DFT results

Sn2Te5 (#166) by r2SCAN, with independent particles → 365 nm k value of the film 2.86, film refractive index at 365 nm 0.99
Sc5SiSe5 (#12) by Meep, on r2SCAN → wire-grid polarizer extinction ratio at 365 nm 22.9 dB, wire-grid transmittance T at λ = 365 nm 67 %
K2NiF4-type Ba2RuO4 (#139) by r2SCAN → formation energy from the elements -2.3 eV per atom
BaMg2O3 (#71) by AMSET without the carriers' screening of phonons (r2SCAN's bands fitted to HSE06's, with spin-orbit coupling) → n-type carrier mobility at 900 K computed with AMSET 4 cm2/V·s, peak n-type thermoelectric power factor S²σ at 900 K from AMSET 2.8 μW/(cm K²), n-type Seebeck coefficient S (10¹⁹ cm⁻³, 900 K, AMSET) -372 μV K⁻¹, maximum figure of merit zT under electron doping at 900 K using an assumed lattice thermal conductivity 0.18, electron drift mobility along the second-best axis at T = 900 K from AMSET 3 cm2/V·s, 1/τ_POP (electrons, pure crystal, 900 K) 785.1 per ps
V-phase Sc2AlSi2 by r2SCAN → mean atomic volume 17 Å³ per atom
YbPb (#123) by r2SCAN → bulk modulus K 46 GPa
YAgCr2O8 (#82) by HSE06 → theoretical bandgap 2.5 eV
beta-uranium disilicide (#191), (21-30) surface plane by r2SCAN → surface energy γ 1.2 J/m²
thallium tantalum selenide (#217) by strained cells' levels (r2SCAN, without spin-orbit coupling) → electron deformation potential 1.4 eV
sodium orthoplumbate (#2), temperature: 300, mass of: Pb, mass: 23.0 by Boltzmann equation in r2SCAN, with Pb's mass set to 23 → r2SCAN Boltzmann-transport lattice thermal conductivity κ_lat at 300 K, averaged over x, y and z, with the mass of one element artificially changed 3.13 W/(m K), maximum directional κL at 300 K from the r2SCAN phonon Boltzmann transport equation with one element's mass modified 3.46 W/(m K), minimum over directions of the lattice thermal conductivity κl at 300 K from r2SCAN Boltzmann transport with mass substitution on one element 2.92 W/(m K), r2SCAN-BTE phonon thermal conductivity anisotropy factor (highest/lowest direction) at 300 K after changing the atomic mass of one element 1.18, direction-averaged κL at 300 K without isotope scattering (r2SCAN phonon BTE, modified atomic mass for one element) 3.13 W/(m K), average frequency-normalised phonon broadening at 300 K from Boltzmann transport in r2SCAN with a modified mass for one element 3.11 %
heazlewoodite-type trinickel diselenide by r2SCAN → theoretical density 7.47 g/cm^3, signed distance to the hull of all other phases (positive above) -8 meV/atom, cohesive energy 4.08 eV per atom, electronic DOS g(EF) 0.44 per eV per atom; vs measured: density = 7.287 g/cm³ (rhombohedral, X-ray density)
TlPb (#166) by the bands' velocities (r2SCAN, with PBEsol's spin-orbit correction) → unscreened plasma frequency (r2SCAN, spin-orbit corrected where applicable) 6.79 eV
CuBSeS (#24) by r2SCAN → theoretical density 4.99 g/cm^3, signed distance to the hull of all other phases (positive above) 37 meV/atom, cohesive energy 4.20 eV per atom
Y2CoSi2 (#12) by PBEsol → G 67 GPa, Young's modulus E 166 GPa
La4Mg (I4/m) by r2SCAN → theoretical bandgap 0.0 eV
Cr3Si-type Nb3Rh by r2SCAN, harmonic → softest optical mode frequency at the Γ point (r2SCAN, negative for an unstable mode) 110 cm⁻¹, max. phonon frequency at q = 0 (r2SCAN, without NAC) 299 cm⁻¹, ω_min at cell-doubling q-points (r2SCAN, negative if imaginary) 79 cm⁻¹, most negative vibrational frequency with the r2SCAN meta-GGA (0 if all frequencies are real) 0 cm⁻¹, highest phonon frequency calculated with r2SCAN 299 cm⁻¹, mode-averaged phonon frequency ω_avg from the r2SCAN meta-GGA 165 cm⁻¹
Ba2BiTaO6 (#12) by r2SCAN0 → theoretical smallest direct gap 4.54 eV, theoretical density 8.13 g/cm^3, signed distance to the hull of all other phases (positive above) 22 meV/atom; vs measured: Ba2BiTaO6 (R-3): band gap = 3.2 eV (film, 40 nm, optical absorption)
Rh7Pt2 (C2/m) by r2SCAN, from the optical spectrum → Drude plasma energy ħω_p 8.34 eV
Cs2Mo3O10 (#15) by r2SCANh (remark: without LO-TO splitting) → maximum zone-center phonon frequency (no LO-TO splitting) 1006 cm⁻¹
C5N6 (#154) by r2SCAN+rVV10 → theoretical smallest direct gap 2.86 eV
Zn2Ti3O8 (#186) by r2SCANh (remark: without LO-TO splitting) → maximum zone-center phonon frequency (no LO-TO splitting) 747 cm⁻¹
InAlSb2 (P-4m2) by AMSET without the carriers' screening of phonons (r2SCAN's bands fitted to HSE06's, with spin-orbit coupling) → hole mobility at 600 K (AMSET) 145 cm2/V·s, peak thermoelectric power factor (PF) for holes calculated with AMSET at 600 K 31.9 μW/(cm K²), AMSET thermopower at 600 K for 10¹⁹ cm⁻³ hole doping 323 μV K⁻¹, dimensionless figure of merit at 600 K, optimized over hole concentration, for an assumed phonon thermal conductivity 0.93, hole drift mobility along the second-best axis at T = 600 K from AMSET 151 cm2/V·s, polar optical phonon scattering rate of holes in the pure crystal at 600 K 27.1 per ps
barium digermanide (#62) by r2SCAN → bulk modulus K 32 GPa
CuGa3P2Se2 (#115) by HSE06 → theoretical smallest direct gap 1.62 eV, theoretical band gap including spin-orbit coupling 1.57 eV